We ran r2SCAN on Sn5S2SeTe2 in C2/m and found that its volume per atom is 28.0 A^3/atom. We ran r2SCAN on Sc3Pt2In in P4/mmm and found that its heat of formation is -1.07 eV/atom. When NbCo2Ti in Fm-3m is calculated with LAK, the volume per atom is 14.8 A^3/atom. We ran PBEsol on CuGa3Sb2Te2 in P-4m2 and found that its volume per atom is 27.7 A^3/atom. We ran MACE-MPA-0 (machine-learned potential) on PdIn2 in I4/mcm (under biaxial strain of -1.6% in the (100) plane) and found that its volume per atom is 20.8 A^3/atom. When Hf2Mn in I4/mmm (lattice parameters set to Ta2Mn values) is calculated with r2SCAN, the mean density of states in a window of roughly ±0.2 eV centred on EF is 0.999 states/eV per atom and the mean magnitude of the group velocity on the Fermi surface is 3.336 10⁵ m/s. When Au2GeSe3 in Imm2 is calculated with r2SCAN, the calculated band gap Eg is 0.00 eV. We ran PET-OMat-S (machine-learned potential) on SrPdRhGe2 in I-4m2 (remark: without LO-TO splitting) and found that its highest-frequency Γ mode without LO–TO splitting is 209 cm^-1. We ran r2SCAN on Ti2Se3 in R-3c (-0.5% biaxial strain in the (0001) plane) and found that its lowest zone-center optical phonon frequency (negative if imaginary) is 85.99 cm^-1. We ran MEAM (force field) on MoPt2 in Immm (under biaxial strain of -1.6% in the (100) plane) and found that its volume per atom is 14.6 A^3/atom. Experimentally, unstrained MoPt2 (Immm) has a volume of 14.77 Å³/atom (diffraction). We ran r2SCAN on Pt4Pd4ZnAg in C2/m and found that its density is 15.16 g/cm³, its average distance from each atom to its closest neighbor is 2.731 Å, its a is 4.844 Å, its b lattice parameter is 13.73 Å, its c lattice constant is 4.843 Å and its lattice parameter β (conventional cell) is 110.3 degrees. When YPt2Ga3 in P6/mmm is calculated with HSE06 (remark: doubtful: it includes the strain energy of another functional's geometry), the heat of formation is -0.96 eV/atom. We ran PET-OMat-S (machine-learned potential) on NbRhNi in P63/mmc and found that its incompressibility is 219 GPa. We ran rVV10 on IBr3 in P-1 (pressurized to 3 GPa) and found that its calculated band gap Eg is 0.54 eV. When KIF2 in P63/mmc (under biaxial strain of -1.5% in the (10-10) plane) is calculated with HSE06, the calculated smallest valence-to-conduction band gap at the same k-point is 3.047 eV, the strain energy is 1.126 meV per atom and the mean in-plane stress σ∥ (positive = tensile) is -0.456 GPa. When PtPd in P-6m2 is calculated with PBEsol, the volume per atom is 14.8 A^3/atom. We ran PBEsol on Hg6ZnS2Se5 in R3m and found that its lowest zone-center optical phonon frequency (negative if imaginary) is 14.50 cm^-1. When In3AlGa2P5Bi in Cm is calculated with HSE06, the electron band mass is 0.09 m_e. When lead titanate in P21/m (under biaxial strain of +1.5% in the (100) plane) is calculated with PET-OMAD-S (machine-learned potential), the volume per atom is 15.6 A^3/atom. Measurements on unstrained PbTiO3 (P4mm) find a volume of 12.66 Å³/atom (90 K, diffraction). When CdMoN2 in P63/mmc is calculated with SevenNet-0 (machine-learned potential), the heat of formation is 0.01 eV/atom. When ordered In2STe0.5Se1.5 in P1 is calculated with PBEsol, the heat of formation is -0.45 eV/atom. When CsHBrI in Pm is calculated with MS0 (remark: doubtful: it relaxed to a cell whose proportions differ from the given one's by over 8%), the volume per atom is 45.9 A^3/atom. When wurtzite boron phosphide (under biaxial strain of -2% in the (0001) plane) is calculated with r2SCAN, the volume per atom is 11.2 A^3/atom. In the lab, unstrained BP (F-43m) shows a volume of 11.77 Å³/atom (diffraction). When Ag2SnH6 in P-3m1 is calculated with OFR2, the calculated band gap Eg is 0.00 eV.